DFT results

Within PBE, InAlP2 (R3m) (+2% biaxial strain in the (0001) plane) is found to have an electron band mass of 0.11 m_0.
Within PBE+D3(BJ), Cu2 Mg1 (I4/mmm) (uniaxially strained by +1.5% along [100]) is found to have a V/N of 13.5 A^3/atom. Measurements on unstrained Cu2 Mg1 (Fd-3m) find a volume of 14.42 Å³/atom (diffraction).
Within PET-OMat-S (machine-learned potential), WRe3 (P4/mmm) is found to have a B0 of 330 GPa.
MnTa2O7 (Cm) was studied in PBE+U, where its magnetic moment equals 0.09 μB/atom.